Calculated properties

compound & space group & theory & result & lab value \\
\hline
monoclinic IrPd$_{2}$Bi$_{4}$ & C2/m, no. 12 & r2SCAN meta-GGA & mean Bader atomic volume of iridium 21.9 Å^3; mean Bader atomic volume of palladium 20.4 Å^3; mean Bader atomic volume of bismuth 26.5 Å^3 & - \\
Sc2Ag3Ga2 & Cmmm & r2SCAN meta-GGA & formation enthalpy -0.35 eV/atom & - \\
Pd6Sn2Te & P-62m & r2SCAN meta-GGA & tellurium 5s occupation number per atom 1.8; Te 5s-band center vs. E$_{F}$ (occupied states) -12.66 eV; tellurium 5p occupation number per atom 4.0; Te 5p-band center vs. E$_{F}$ (occupied states) -5.31 eV & - \\
triclinic C$_{18}$H$_{20}$CdN$_{6}$O$_{8}$ & P$\bar{1}$, no. 2 & r2SCAN+rVV10 & hull distance 181 meV atom⁻¹; cohesive energy E$_{c}$ 4.88 eV/atom; density 1.99 g cm⁻³ & - \\
rhombohedral Na$_{3}$MnV$_{3}$S$_{8}$ & R$\bar{3}$m, no. 166 & r2SCAN meta-GGA & hull distance 0.0 meV atom⁻¹; cohesive energy E$_{c}$ 4.17 eV/atom; density 3.11 g cm⁻³ & - \\
orthorhombic Ag$_{4}$Zn$_{2}$Ga & Cmmm, no. 65 & r2SCAN meta-GGA & unscreened Drude plasma energy 6.44 eV; minimum principal-axis bare plasma energy ħω_p,min 5.27 eV; ħω of the lowest plasmon 9.69 eV; plasmonic FOM (−Re ε/Im ε) at 633 nm 0.34; fraction of incident sunlight absorbed by an opaque specimen 28 %; luminous transmittance of a 10 nm thick film 21 % & - \\
tetragonal LaPdAgSi$_{2}$ & I$\bar{4}$m2, no. 119 & r2SCAN meta-GGA & interband contribution to ε$_{2}$ at 0.5 eV 14; interband contribution to ε$_{2}$ at 0.75 eV 28; interband contribution to ε$_{2}$ at 1 eV 22; interband contribution to ε$_{2}$ at 1.25 eV 15; interband contribution to ε$_{2}$ at 1.5 eV 13; interband contribution to ε$_{2}$ at 2 eV 13 & - \\
rhombohedral germanium selenide (GeSe) & R$\bar{3}$m, no. 166 & HSE06 hybrid DFT & computed band gap E$_{g}$ 0.23 eV & GeSe (Pnma): band gap 1.13 eV (single crystal, room-temperature absorption) \\
orthorhombic Rb$_{2}$MgZnP$_{2}$ & Ibam, no. 72 & HSE06 hybrid DFT & computed band gap E$_{g}$ 1.81 eV & - \\
FeTaO4 & Pbcn & r2SCAN+U shifted to the HSE06 gap & direct optical absorption onset E$_{onset}$ at 1 μm⁻¹ 3.67 eV; computed blueshift of the absorption onset from the bandgap 0.20 eV; direct optical absorption onset E$_{onset}$ at 10 μm⁻¹ 3.90 eV; absorption coefficient at 589 nm from direct transitions 0.00 per μm; η$_{max}$ of an ideal 0.5 μm thick solar cell (direct transitions only) 0.6 % & - \\
tetragonal BaLaIn & P4/nmm, no. 129 & r2SCAN meta-GGA & bulk modulus B 23 GPa & - \\
rhombohedral Sc$_{2}$PTe & R$\bar{3}$m, no. 166 & r2SCAN meta-GGA & mean Bader effective charge Q$_{B}$ of Sc 1.63 e; mean Bader effective charge Q$_{B}$ of P -1.97 e; mean Bader effective charge Q$_{B}$ of Te -1.29 e & - \\
hexagonal Mn$_{3}$ZnC$_{2}$ & P6$_{3}$/mmc, no. 194 & r2SCAN meta-GGA & net magnetic moment μ 1.20 μB/atom & - \\
SrHfVO5 & C2/c & r2SCAN+U & net magnetic moment μ 0.12 μB/atom & - \\
monoclinic Sc$_{6}$P$_{2}$S$_{3}$ & C2/m, no. 12 & r2SCAN meta-GGA & Sc–S nearest-neighbor distance 2.55 Å; Sc–P nearest-neighbor distance 2.57 Å & - \\
tetragonal BaPdSnSi$_{2}$ & I4mm, no. 107 & r2SCAN meta-GGA & PDOS(E$_{F}$) of barium 5d orbitals per eV per atom of Ba 0.21; PDOS(E$_{F}$) of palladium 4d orbitals per eV per atom of Pd 0.20; PDOS(E$_{F}$) of tin 5s orbitals per eV per atom of Sn 0.031; PDOS(E$_{F}$) of tin 5p orbitals per eV per atom of Sn 0.29; PDOS(E$_{F}$) of silicon 3p orbitals per eV per atom of Si 0.37 & - \\